{"formula": "BaRu2P2", "sg": "I4/mmm, #139", "xc": "DFT (PBEsol)", "lattice parameter a [angstrom]": 4.015, "lattice parameter c [angstrom]": 11.97, "density [g cm⁻³]": 6.911, "average nearest-neighbor distance [angstrom]": 2.523, "minimum interatomic distance [angstrom]": 2.305}
{"formula": "LiAg2", "case": "(001) film, about 14 Å thick ({0001} on the underlying hexagonal axes)", "xc": "DFT (PBEsol)", "lattice parameter a [angstrom]": 2.834, "b-axis lattice constant [angstrom]": 4.847, "average nearest-neighbor distance [angstrom]": 2.767, "thickness d from the bottommost to the topmost atom [angstrom]": 11.79}
{"formula": "WTiO4", "sg": "Pmn21, #31", "xc": "DFT (r2SCAN)", "lattice parameter a [angstrom]": 2.855, "b-axis lattice constant [angstrom]": 9.553, "lattice parameter c [angstrom]": 4.777, "density [g cm⁻³]": 7.537, "average nearest-neighbor distance [angstrom]": 1.943, "minimum interatomic distance [angstrom]": 1.897}
{"formula": "CdZn3O4", "sg": "P-4m2, #115", "case": "In_Cd center, 1 of 4 replaced", "xc": "DFT (PBE)", "lattice parameter a [angstrom]": 3.363, "lattice parameter c [angstrom]": 9.538, "average bond length at the dopant site (4 nearest neighbors) [angstrom]": 2.123, "relative change in mean atomic volume [%]": 0.360}
{"formula": "Ga4AlSb5", "sg": "Cm", "case": "Te substituting for Sb (site 1 of 5), 1 in 15", "xc": "DFT (LDA)", "lattice parameter a [angstrom]": 7.503, "b-axis lattice constant [angstrom]": 4.318, "lattice parameter c [angstrom]": 17.53, "average bond length at the dopant site (4 nearest neighbors) [angstrom]": 2.727, "relative change in mean atomic volume [%]": 1.380}
{"formula": "LiBiO3 (lithium bismuthate)", "sg": "R-3, #148", "xc": "DFT (PBE)", "lattice parameter a [angstrom]": 5.534, "lattice parameter c [angstrom]": 14.76, "density [g cm⁻³]": 6.716, "average nearest-neighbor distance [angstrom]": 2.116, "average distance from Bi to its 6 nearest neighbors [angstrom]": 2.151}
{"formula": "TaVRu2", "sg": "P4/mmm, #123", "xc": "DFT (PBEsol)", "lattice parameter a [angstrom]": 2.927, "lattice parameter c [angstrom]": 6.695, "density [g cm⁻³]": 12.56, "average nearest-neighbor distance [angstrom]": 2.603, "minimum interatomic distance [angstrom]": 2.539}
{"formula": "wurtzite CdTe", "sg": "P63mc", "xc": "DFT (PBEsol)", "lattice parameter a [angstrom]": 4.585, "lattice parameter c [angstrom]": 7.520, "density [g cm⁻³]": 5.821, "average nearest-neighbor distance [angstrom]": 2.811, "average distance from Te to its 4 nearest neighbors [angstrom]": 2.812, "experiment": "a = 4.58, c = 7.5 Å (wurtzite), density 5.9 g/cm³ (wurtzite, 300 K)"}
{"formula": "SiO2 (silica)", "sg": "P1, #1", "case": "B_Si center (site 3 of 4), 1 of 16 replaced", "xc": "DFT (PBE)", "lattice parameter a [angstrom]": 4.893, "b-axis lattice constant [angstrom]": 7.073, "lattice parameter c [angstrom]": 7.176, "average bond length at the dopant site (4 nearest neighbors) [angstrom]": 1.473, "relative change in mean atomic volume [%]": -2.461}
{"formula": "antifluorite Be2B", "sg": "Fm-3m", "case": "Si substituting for Be, 1 in 32", "xc": "DFT (PBE)", "lattice parameter a [angstrom]": 4.587, "average bond length at the dopant site (4 nearest neighbors) [angstrom]": 2.001, "relative change in mean atomic volume [%]": 1.084}
{"formula": "MgAg3", "sg": "I4/mmm, #139", "xc": "DFT (PBEsol)", "lattice parameter a [angstrom]": 4.079, "lattice parameter c [angstrom]": 8.145}
{"formula": "Pb4SeSTe2", "sg": "P4/mmm, #123", "xc": "DFT (r2SCAN)", "lattice parameter a [angstrom]": 4.476, "lattice parameter c [angstrom]": 6.333, "density [g cm⁻³]": 7.819, "average nearest-neighbor distance [angstrom]": 3.165, "average distance from Se to its 6 nearest neighbors [angstrom]": 3.166, "average distance from S to its 6 nearest neighbors [angstrom]": 3.166}
{"formula": "K4HgP2", "sg": "R-3m", "xc": "DFT (PBEsol)", "lattice parameter a [angstrom]": 5.609, "lattice parameter c [angstrom]": 26.90, "density [g cm⁻³]": 2.848, "average nearest-neighbor distance [angstrom]": 2.892, "minimum interatomic distance [angstrom]": 2.389, "experiment": "a = 5.671, c = 26.977 Å (diffraction)"}
{"formula": "half-Heusler DyNiSb", "xc": "DFT (PBEsol)", "lattice parameter a [angstrom]": 6.272, "density [g cm⁻³]": 9.234, "average nearest-neighbor distance [angstrom]": 2.716, "minimum interatomic distance [angstrom]": 2.716, "experiment": "a = 6.298 Å (MgAgAs type (half-Heusler))"}
{"formula": "PbSi3C4", "sg": "P3m1, #156", "xc": "DFT (PBEsol)", "lattice parameter a [angstrom]": 3.228, "lattice parameter c [angstrom]": 10.72, "density [g cm⁻³]": 5.832, "average nearest-neighbor distance [angstrom]": 1.913, "minimum interatomic distance [angstrom]": 1.829}
{"formula": "Cd4S3Te", "sg": "R-3m, #166", "xc": "DFT (r2SCAN)", "lattice parameter a [angstrom]": 3.958, "lattice parameter c [angstrom]": 39.15}
{"formula": "Pt3Pd3GeSi2", "sg": "P31m, #157", "xc": "DFT (PBE)", "lattice parameter a [angstrom]": 6.496, "lattice parameter c [angstrom]": 3.727}
{"formula": "WN (tungsten mononitride)", "sg": "P63mc, #186", "xc": "DFT (PBEsol)", "lattice parameter a [angstrom]": 2.890, "lattice parameter c [angstrom]": 6.412, "density [g cm⁻³]": 14.17, "average nearest-neighbor distance [angstrom]": 1.990, "minimum interatomic distance [angstrom]": 1.990, "experiment": "WN (hexagonal, P-6m2): density 15940 kg/m³"}
{"formula": "ScCuS2", "sg": "P3m1, #156", "xc": "DFT (PBEsol)", "lattice parameter a [angstrom]": 3.702, "lattice parameter c [angstrom]": 5.917, "density [g cm⁻³]": 4.081, "average nearest-neighbor distance [angstrom]": 2.324, "minimum interatomic distance [angstrom]": 2.246, "experiment": "a = 3.729, c = 6.099 Å (trigonal)"}
{"formula": "CdPt3", "sg": "Pm-3m, #221", "case": "In_Cd center, 1 of 8 replaced", "xc": "DFT (PBEsol)", "lattice parameter a [angstrom]": 3.983, "average bond length at the dopant site (12 nearest neighbors) [angstrom]": 2.812, "relative change in mean atomic volume [%]": 0.139}
{"formula": "HfTi3Si4", "sg": "Pm, #6", "case": "Al_Si center (site 1 of 4), 25% Al doping", "xc": "DFT (r2SCAN)", "lattice parameter a [angstrom]": 5.127, "b-axis lattice constant [angstrom]": 3.687, "lattice parameter c [angstrom]": 6.705, "average bond length at the dopant site (9 nearest neighbors) [angstrom]": 2.659, "relative change in mean atomic volume [%]": 3.296}
{"formula": "CdZn4O5", "sg": "Cm, #8", "xc": "DFT (PBE)", "lattice parameter a [angstrom]": 11.10, "b-axis lattice constant [angstrom]": 3.329, "lattice parameter c [angstrom]": 8.209}
{"formula": "tetragonal tungsten trioxide", "sg": "P4/ncc, #130", "case": "N_O center (next to 1 W), 8.33% N doping", "xc": "DFT (r2SCAN)", "lattice parameter a [angstrom]": 5.272, "lattice parameter c [angstrom]": 7.927, "⟨dNN⟩ at the dopant site [angstrom]": 1.807, "relative change in mean atomic volume [%]": 1.287}
{"formula": "In2GaAl3N6", "sg": "P31m, #157", "case": "Zn_In center, 1 of 6 replaced", "xc": "DFT (PBE)", "lattice parameter a [angstrom]": 5.645, "lattice parameter c [angstrom]": 5.352, "average bond length at the dopant site (4 nearest neighbors) [angstrom]": 2.043, "relative change in mean atomic volume [%]": -1.615}
{"formula": "ilmenite-type ZnTiO3", "sg": "R-3", "xc": "DFT (PBEsol)", "lattice parameter a [angstrom]": 5.064, "lattice parameter c [angstrom]": 13.83, "density [g cm⁻³]": 5.232, "average nearest-neighbor distance [angstrom]": 1.899, "minimum interatomic distance [angstrom]": 1.870, "experiment": "a = 5.079, c = 13.927 Å (ilmenite), density 5.12 g/cm³ (298 K)"}
{"formula": "Al3GaN4", "sg": "Pm-3m, #221", "xc": "DFT (PBEsol)", "lattice parameter a [angstrom]": 4.095}
{"formula": "AgHF2 (silver bifluoride)", "sg": "R-3m, #166", "xc": "DFT (PBEsol)", "lattice parameter a [angstrom]": 3.687, "lattice parameter c [angstrom]": 14.08, "density [g cm⁻³]": 4.415, "average nearest-neighbor distance [angstrom]": 1.470, "average distance from Ag to its 6 nearest neighbors [angstrom]": 2.444}
{"formula": "CdZn3Se4", "sg": "Pmm2, #25", "case": "+1.2% in-plane biaxial strain, (100)-oriented (pseudocubic {110})", "xc": "DFT (PBE)", "lattice parameter a [angstrom]": 4.076, "b-axis lattice constant [angstrom]": 8.386, "lattice parameter c [angstrom]": 5.931}
{"formula": "W3MoSe6Te2", "sg": "P3m1, #156", "case": "Sb_W center (site 1 of 3), 1 of 9 replaced", "xc": "rev-vdW-DF2", "lattice parameter a [angstrom]": 3.380, "lattice parameter c [angstrom]": 26.91, "average bond length at the dopant site (6 nearest neighbors) [angstrom]": 2.887, "relative change in mean atomic volume [%]": 2.202}
{"formula": "HfGe2SiO8", "sg": "Pm, #6", "xc": "DFT (r2SCAN)", "lattice parameter a [angstrom]": 4.451, "b-axis lattice constant [angstrom]": 2.916, "lattice parameter c [angstrom]": 8.968, "density [g cm⁻³]": 6.847, "average nearest-neighbor distance [angstrom]": 1.866, "average distance from Hf to its 6 nearest neighbors [angstrom]": 2.041}
{"formula": "NbSiC2", "sg": "P63mc, #186", "case": "Ta_Nb center, 1 of 8 replaced", "xc": "DFT (LDA)", "lattice parameter a [angstrom]": 3.169, "lattice parameter c [angstrom]": 11.02, "average bond length at the dopant site (4 nearest neighbors) [angstrom]": 2.059, "relative change in mean atomic volume [%]": 0.053}
{"formula": "TaSiC2", "sg": "P3m1", "case": "V substituting for Ta (site 1 of 3), 16.7% V", "xc": "DFT (PBE)", "lattice parameter a [angstrom]": 3.199, "lattice parameter c [angstrom]": 16.44, "average bond length at the dopant site (4 nearest neighbors) [angstrom]": 1.972, "relative change in mean atomic volume [%]": -1.910}